Calculated properties

With DFT (PBE), we obtain for Co4Ag3Al7 (space group P3m1) a net spin moment of 0.2 μB/atom. Calculations on orthorhombic Na$_5$CoO$_4$ (space group Pmn2$_1$) with PBE+U yield a net spin moment of 0.0 μB/atom. Calculations on monoclinic PtSe$_{4}$V (space group No. 10) (at 6 GPa) with DFT (PBE) yield a net spin moment of 0.2 μB/atom. With PBE+U, we obtain for CoNi11O16 (space group P-4m2) a net spin moment of 0.0 μB/atom. Calculations on rhombohedral CoPd (space group R$\bar{3}$m) (-0.75% biaxial strain in the (10-10) plane) with DFT (PBE) yield a net spin moment of 1.1 μB/atom. Measurements on unstrained CoPd (Fm-3m) find a saturation moment per atom of 1.16 μB (extrapolated to 0 K and infinite field, magnetic induction). With DFT (LDA), we obtain for tetragonal ScVZn$_2$ (space group P4/mmm) (spins alternating (110) planes) a net spin moment of 0.0 μB/atom. Calculations on orthorhombic TlFeTiO$_4$ (space group Pnma) with PBE+U yield a net spin moment of 0.0 μB/atom. With PBE+U, we obtain for tetragonal Ta$_2$VO$_6$ (space group P4$_2$/mnm) (spins ferromagnetic) a net spin moment of 0.3 μB/atom. With DFT (PBEsol), we obtain for cubic ordered K$_{0.5}$Rb$_{0.5}$MnF$_3$ (space group Fm$\bar{3}$m) (+0.75% biaxial strain in the (001) plane) a net spin moment of 0.0 μB/atom. Calculations on orthorhombic MnFe$_2$CoNi$_8$ (space group Pmm2) (+2.4% uniaxial strain along [010]) with DFT (LDA) yield a net spin moment of 1.3 μB/atom. With DFT (PBE), we obtain for orthorhombic KLaCrO$_3$ (space group Imm2) (on the lattice of KYCrO3) a net spin moment of 0.5 μB/atom. Calculations on C1b MnPtSb with SCAN yield a net spin moment of 1.4 μB/atom. As measured, MnPtSb (F-43m) has a saturation moment per atom of 1.36 μB (polycrystal, 100 K, magnetometry).